{"formula": "gamma-CuBr", "lab value": "highest zone-centre phonon 135 cm⁻¹ (77 K, inelastic neutron scattering)", "xc": "GFN1-xTB (tight binding)", "remark": "without LO-TO splitting", "highest zone-center phonon [cm-1]": 169}
{"formula": "GeSi5N8", "sg": "Pm", "case": "-3.6% biaxial strain in the (100) plane", "xc": "r²SCAN", "remark": "without LO-TO splitting", "highest zone-center phonon [cm-1]": 1123}
{"formula": "TaHf5C4", "sg": "P-3m1", "xc": "MACE-MPA-0 (machine-learned potential)", "remark": "without LO-TO splitting", "highest zone-center phonon [cm-1]": 607}
{"formula": "ZrSi", "sg": "Fm-3m", "case": "on the lattice of ZrAs", "xc": "GGA-PBE", "remark": "without LO-TO splitting", "highest zone-center phonon [cm-1]": 328}
{"formula": "δ-NbN", "xc": "GGA-PBE", "remark": "without LO-TO splitting", "highest zone-center phonon [cm-1]": 375}
{"formula": "Ti2Cr2C3Si", "sg": "P3m1", "xc": "SevenNet-0 (machine-learned potential)", "remark": "without LO-TO splitting", "highest zone-center phonon [cm-1]": 685}
{"formula": "B1 TlCl", "case": "on the lattice of KCl", "lab value": "unstrained TlCl (Pm-3m): zone-centre TO phonon 63 cm⁻¹ (infrared reflectivity oscillator fit)", "xc": "MACE-MPA-0 (machine-learned potential)", "remark": "without LO-TO splitting", "highest zone-center phonon [cm-1]": 74}
{"formula": "CaF2-type CoSi2", "xc": "GGA-PBEsol", "remark": "without LO-TO splitting", "highest zone-center phonon [cm-1]": 345}
{"formula": "Ge5Si", "sg": "P-3m1", "case": "-2% biaxial strain in the (0001) plane", "xc": "LDA", "remark": "without LO-TO splitting", "highest zone-center phonon [cm-1]": 411}
{"formula": "Na2HCl", "sg": "R-3m", "case": "-0.5% biaxial strain in the (10-10) plane", "xc": "PET-OMat-S+D3(BJ) (machine-learned potential)", "remark": "without LO-TO splitting", "highest zone-center phonon [cm-1]": 701}
{"formula": "ThSn", "sg": "Pm-3m", "xc": "r²SCAN", "remark": "without LO-TO splitting", "highest zone-center phonon [cm-1]": 102}
{"formula": "NbBGe2", "sg": "P3m1", "xc": "GGA-PBEsol", "remark": "without LO-TO splitting", "highest zone-center phonon [cm-1]": 534}